formula & symmetry & system & method & remark & result & experiment \\
\hline
tetragonal Li$_{2}$CN$_{2}$ & I4/mmm & - & r2SCAN, of the electrons alone, at long wavelengths & - & birefringence 0.412; refractive index n 1.618 & - \\
orthorhombic K$_{6}$MgAu$_{8}$ & Immm & - & r2SCAN+rVV10, for the best-conducting or the mean polarisation & - & lowest plasmon energy for the most conductive or the average polarisation 6.97 eV & - \\
orthorhombic NaZnAlS$_{3}$ & Pmn2$_{1}$ & - & r2SCAN, for one domain at 0 K & - & magnitude of the longitudinal piezoelectric coefficient d$_{33}$ along c 8.7 pC/N & - \\
Mg2TiS4 & Cmmm & - & HSE06 & - & smallest vertical energy difference, up to 5 eV, between the electron band and the next band near the conduction band edge in HSE06 0.96 eV; HSE06-calculated limited DOS effective mass of electrons 0.76 mₑ & - \\
tetragonal ScTi$_{4}$Ni$_{4}$CuGe$_{5}$ & I$\bar{4}$ & temperature: 300 & Boltzmann equation in PET-MAD, on a structure that the potential relaxed and DFT didn't & - & isotropic average of the lattice thermal conductivity κ$_{l}$ at 300 K from MLP-based BTE calculations 14.26 W m⁻¹ K⁻¹; κ$_{ph}$ at 300 K along the most thermally conductive direction, from the BTE using a machine learning potential (MLP) 14.92 W m⁻¹ K⁻¹; MLIP-BTE phonon thermal conductivity at 300 K, minimised over all directions 13.94 W m⁻¹ K⁻¹; ratio of κ$_{L}$ along the most conductive direction to that along the least conductive at 300 K (Boltzmann transport, ML interatomic potential) 1.07; average isotopically pure lattice thermal conductivity at 300 K (BTE, machine-learning potential) 15.10 W m⁻¹ K⁻¹; phonon ⟨Γ/ω⟩ at 300 K (MLIP, BTE) 0.47 % & - \\
hexagonal Ga$_{2}$PSe & P6$_{3}$mc & - & r2SCAN+rVV10 & - & E$_{form}$ -0.57 eV atom⁻¹ & - \\
cubic VFeCoBe & F$\bar{4}$3m & - & r²SCAN & - & atomic volume 10.0 Å^3/atom & - \\
CsIn2SbAs & Pmmn & - & PBEsol & - & line resistivity at 8 nm linewidth and 300 K (square cross-section) 34.8 μΩ cm & - \\
monoclinic CuGe$_{2}$P$_{3}$ & Cc & - & r2SCAN+rVV10 & - & volumetric mass density 4.41 g/cm³; formation energy with respect to competing phases -36 meV/atom; cohesion energy 3.95 eV atom⁻¹ & CuGe2P3 (phase not stated): density 4.318 g/cm³ \\
tetragonal Ba$_{4}$NiO$_{5}$ & P4/nmm & - & r2SCAN+U & - & magnetic moment 0.00 μ_B/atom & - \\
orthorhombic MgCu$_{6}$Ga$_{6}$ & Immm & - & r²SCAN & - & volumetric mass density 7.48 g/cm³; formation energy with respect to competing phases 25 meV/atom; cohesion energy 3.37 eV atom⁻¹; density of states at the Fermi energy 0.29 per eV per atom & - \\
tetragonal Be$_{2}$GeS$_{4}$ & I$\bar{4}$2m & temperature: 300, grain: 20 & Boltzmann equation in PET-MAD, on a structure that the potential relaxed and DFT didn't & - & off-diagonal share of the lattice thermal conductivity at 300 K in an MLIP-based BTE calculation 0.00 %; MLIP-BTE ratio of four-phonon to total scattering for heat-conducting modes at T = 300 K 3.0 %; MFP below which phonons contribute 50% of κ$_{lat}$ at 300 K (ML potential, BTE) 133.9 nm; MLIP lattice thermal conductivity in the a direction at 300 K from the phonon BTE 23.71 W m⁻¹ K⁻¹; phononic thermal conductivity κ$_{ph}$ parallel to the crystallographic b axis at 300 K from the BTE with a machine learning potential (MLP) 23.71 W m⁻¹ K⁻¹; κ$_{L}$ along c at 300 K (MLIP-BTE) 31.08 W m⁻¹ K⁻¹ & - \\
trigonal Tb$_{2}$ScSe$_{3}$ & P$\bar{3}$m1 & - & r²SCAN & - & atomic volume 22.8 Å^3/atom & - \\
rhombohedral Sr$_{2}$ZrTi(BO$_{3}$)$_{4}$ & R$\bar{3}$ & - & r²SCAN & - & calculated min. direct gap 3.40 eV & - \\
GeSe & P213 & - & r2SCAN+rVV10 & - & atomic volume 23.6 Å^3/atom & GeSe (Pnma): volume 22.57 Å³/atom (diffraction) \\
tetragonal ordered In$_{0.5}$Al$_{0.5}$Sb & I$\bar{4}$2d & carriers: electrons, per-atom: 0.1 & r²SCAN & the doped crystal may be unstable & superconducting critical temperature T$_{c}$ with 0.1 added electrons per atom in r2SCAN 3.9 K; r2SCAN superconducting transition temperature from anisotropic theory with 0.1 added electrons per atom 4.2 K; r2SCAN electron-phonon coupling constant λ at a doping of 0.1 electrons per atom 0.79; logarithmic moment ω$_{log}$ of the r2SCAN Eliashberg spectral function at a doping level of 0.1 e⁻/atom 8.0 meV & - \\